formula & symmetry & system & functional & result & measured \\
\hline
In1 Th1 & I41/amd, No. 141 & no spin & DFT-r2SCAN & volume 30.4 Å³ per atom & In1 Th1 (Pbcm): volume 29.22 Å³/atom (diffraction) \\
Co1 Mn1 O6 Sr2 & Fm-3m, No. 225 & - & r2SCAN+U & largest atomic moment 2.77 μB; magnetisation 0.73 T; size of the spin polarisation at Fermi level 34 %; lead of parallel spins over the best other order 24 meV per magnetic atom & - \\